DFT results

formula	space group	system	functional	atomic volume [Å³/atom]	measured
tetragonal PtS	-	uniaxially strained by -0.5% along [100]	WC	18.4	unstrained PtS (P42/mmc): volume 18.36 Å³/atom (diffraction)
ErHBr2	P63/mmc	-	HSE06+D3(BJ)	20.7	-
CdIn$_{2}$S$_{2}$Se$_{2}$	C2, No. 5	-	PET-OMAD-S (machine-learned potential)	26.7	-
c-BN	-	uniaxially strained by -1.5% along [111]	GGA-PBEsol	5.8	unstrained BN (F-43m): volume 5.91 Å³/atom (diffraction)
ordered Mg$_{0.5}$Cd$_{0.5}$Te	P$\bar{4}$m2, No. 115	-1.2% biaxial strain parallel to (001)	GGA-PBEsol	33.6	-
Na2CaGeCl6	R3	at 1 GPa	MACE-MPA-0 (machine-learned potential)	25.7	-
TaRuNiCu	Pmmm, No. 47	-	AM05	13.0	-
LaCu$_{2}$Al	P6$_{3}$/mmc, No. 194	-	WC	19.2	-
wurtz-stannite Ag$_{2}$CdSiS$_{4}$	-	-0.8% biaxial strain parallel to (010)	GGA-PBEsol	21.4	-
Pb$_{2}$TiNbO$_{6}$	P4/mmm, No. 123	+1% biaxial strain parallel to (001)	HSE	12.8	-
Sc7GaN8	P4/mmm	-	PBE0	11.1	-
Ta2Ru	I4/mcm	-	r²SCAN	17.1	-